Simulation summary

revPBE gives NdScO3 (space group Pnma) a K_0 of 149 GPa.

LAK predicts that hexagonal Lu5Ge3 (space group #193) has a heat of formation of -0.8 eV atom⁻¹. Experiment gives it a formation enthalpy of -745 kJ/mol (give or take 0.023, at 298 K).

HSE predicts that cubic ZrCaO3 (space group #221) has a heat of formation of -3.2 eV atom⁻¹. Experimentally, ZrCaO3 (perovskite, Pnma) has a formation enthalpy of -1766.9 kJ/mol, or -3.6625 eV/atom (298.15 K).

SCAN gives rhombohedral Tl2O (space group #166) a heat of formation of -0.6 eV atom⁻¹. As measured, it has a formation enthalpy of -0.605 eV/atom (298 K).